| compound | symmetry | system | functional | result | measured |
|---|---|---|---|---|---|
| CrZrCN | Cm | - | MACE-MPA-0 (machine-learned potential) | Hill shear modulus 104.5 GPa; E_VRH 268.3 GPa; highest zone-center phonon frequency of the computed cell 509.7 1/cm; VRH Poisson's ratio 0.283; polycrystalline longitudinal elastic wave velocity vl 7.124 km s⁻¹; aggregate shear-wave velocity VS 3.917 km s⁻¹ | - |
| NiAs-type TiTe | P63/mmc | - | SevenNet-0 (machine-learned potential) | average volume per atom 21.5 Å3/atom | volume 20.34 Å³/atom (diffraction) |
| GaBPSb | P3m1 | (10-10) plane strained biaxially by +1.6% | GLLB-SC | calculated direct band gap 1.169 eV | - |
| anatase-type SnO2 | I41/amd | ε_[001] = +2%, uniaxial | PBE+D3 | ΔE vs. the undeformed cell 2.037 meV per atom; axial stress under uniaxial loading (tensile positive) 2.420 GPa | - |